Calculated properties

| compound | space group | case | functional | remark | result | expt. |
|---|---|---|---|---|---|---|
| scheelite-type LuO4V | - | vanadium-site gold, 12.5% Au-doped | HSE06 | doubtful: the cell's symmetry or starting geometry may have kept it from a lower structure | theoretical maximum bandgap in the neighbourhood of the Fermi energy 1.345 eV; theoretical electronic gap between occupied and empty levels 1.345 eV; M_tot per cell 2 μB; maximum local spin moment 0.459 μB | undoped LuO4V (I41/amd): band gap 3.76 eV (optical absorption) |
| CdK2S4Sn(100) | C2, #5 | 10.6 Å thick film | r2SCAN | - | electron affinity (EA) 3.67 eV | - |
| As2Ca2Ra | P-3m1, #164 | - | PBEsol | - | bulk modulus B 38 GPa | - |
| Cu3Pt4Sn(100) | I4/mmm, #139 | 10.0 Å thick film | BEEF-vdW | doubtful | average DOS within approximately ±0.2 eV of the Fermi level 0.488 states/eV per atom | - |
| GeHfS | P4/nmm, #129 | germanium-site aluminum, 1 out of 8 | PBEsol | - | average DOS within approximately ±0.4 eV of the Fermi level 0.169 states/eV per atom | - |
| Al3Pt12Ta | P4/mmm, #123 | neutral aluminum vacancy (site 2 of 2), 32-atom supercell, elemental reference states | r2SCAN+SOC | doubtful: it includes the strain energy of another functional's geometry | E_f 3.40 eV | - |
| Ag2LiNbSe4 | P-42m, #111 | neutral niobium vacancy, 32-atom host supercell | PBEsol | doubtful | M_tot per cell 0.197 μB; maximum local spin moment 0.019 μB | - |
| RuSc2Zn2(101) | I4/mmm, #139 | 9.4 Å thick film | HSE12s | - | theoretical electronic band gap 0.00 eV | - |
| V4MoAl | P4/mmm | Zn substituting for Al, 1 in 4 | r2SCAN | - | average DOS within approximately ±0.4 eV of the Fermi level 0.914 states/eV per atom | - |
| Ag8Al3 | C2/m, #12 | - | PBEsol | - | bulk modulus B 119 GPa | - |
| As2CaRu2(100) | I4/mmm, #139 | 8.3 Å thick film | PBEsol | - | E_surf 1.65 J m⁻² | - |
| ordered CaGa0.5Al0.5 | Cmcm, #63 | aluminum-site indium, 1 out of 8 | r2SCAN+SOC | doubtful: it includes the strain energy of another functional's geometry | substitutional energy -0.28 eV | - |